Formula  Symmetry  System  Method  Remark  Result  measured
Sb2WO6  Aea2  under biaxial strain of -2% in the (001) plane  LDA  -  unit-cell parameter a 5.184 Å; lattice constant b 16.24 Å; c 5.439 Å; mass per unit volume 7.593 g/cm³; average nearest-neighbor distance 1.922 Å; shortest W–neighbor distance in the first coordination shell 1.794 Å  unstrained Sb2WO6 (tungstibite, P21212): density = 6.9 g/cm³ (single crystal)
AgCo  P-6m2  -  AM05  -  net magnetic moment μ 0.8 μB/atom  -
ordered Hf0.25Ti0.75O2  C222  -  PBEsol  -  theoretical smallest direct gap 2.263 eV  -
fluorite TiO2  Fm-3m  -  HSEsol  -  theoretical bandgap 2.5 eV  TiO2 (phase not stated): band gap = 3.05 eV (above 800 K)
Ag3AsS3  R3c  under biaxial strain of -2.4% in the (0001) plane  r2SCAN  -  V/N 22 Å³ per atom  unstrained Ag3AsS3 (R3c): volume = 21.03 Å³/atom (300 K, diffraction)
beta-SrSi2  -  -  LDA  -  density of states within about 0.2 eV of the Fermi energy 0.277 states/eV per atom  -
Y5InN6  P2/m  -  PBE  doubtful: it includes the strain energy of another functional's geometry  enthalpy of formation -1.4 eV per atom  -
ordered Hf0.5Zr0.5O2  P4/mmm  -  PBE  -  unit-cell parameter a 3.603 Å; c 5.096 Å; mass per unit volume 8.378 g/cm³; average nearest-neighbor distance 2.202 Å  -